According to r²SCAN+rVV10, the Ta-W-Mo compound Ta3W2Mo4 (space group P-3m1, trigonal) has an E_form of -0.1 eV/atom.
At the optB86b-vdW level, Rb2AgBiCl6 (space group Fm-3m) shows an E_form of -1.5 eV/atom.
At the r²SCAN+rVV10 level, Ca6HfO8 (calcium hafnium oxide) (space group Fm-3m, cubic) shows an E_form of -3.4 eV/atom.
According to r²SCAN+rVV10, CaSnSe2 (calcium tin selenide) (space group I4_1/amd, tetragonal) has an E_form of -1.4 eV/atom.
According to r²SCAN+rVV10, AsTeSe4 (space group C2/m, monoclinic) has an E_form of 0.0 eV/atom.
According to HSEsol, Y7MoNi8Bi8 (space group F-43m) has an E_form of -0.7 eV/atom.
At the HSE level, Cu2ZnSiTe4 (space group I-4) shows an E_form of -0.3 eV/atom.
According to r²SCAN, Cu3AsSe4 (space group I-42m, tetragonal) has an E_form of -0.2 eV/atom. In experiments on it, the formation enthalpy is -150 kJ/mol (at 298 K, by electromotive force measurements).